BLYP predicts that orthorhombic YScInN₃ [Imm2] has an electron band mass of 0.42 m0.

PBE+SOC gives Li2AsPS6 [Cm] (+2% biaxial strain in the (100) plane) an electron band mass of 2.29 m0.

PBE gives GeSiO4 [P21] (at 12 GPa) an electron band mass of 0.46 m0.

rSCAN gives monoclinic SnSiO₄ [C2] an electron band mass of 0.62 m0.

PBEsol predicts that orthorhombic CsScI₄ [Cmmm] (remark: doubtful) has an electron band mass of 1.20 m0.

r2SCAN predicts that monoclinic SnSi₅N₈ [Pm] has an electron band mass of 0.53 m0.

vdW-DF-C09 gives trigonal ScIn₂Al₃N₆ [P3m1] an electron band mass of 0.23 m0.

rev-vdW-DF2 gives orthorhombic SnGeO₄ [Pnc2] (+3% biaxial strain in the (001) plane) an electron band mass of 0.14 m0.

PBE gives spinel CdIn₂S₄ an electron band mass of 0.12 m0. When it is measured, the electron mass is 0.19 m_e (single crystal, density-of-states mass from Seebeck and Hall measurements).

PBEsol predicts that monoclinic PbSi₅N₈ [Pm] has an electron band mass of 0.54 m0.

PBEsol gives SnGe2SiO8 [P3] an electron band mass of 0.71 m0.

r2SCAN gives monoclinic YGa₂N₃ [Cm] an electron band mass of 0.18 m0.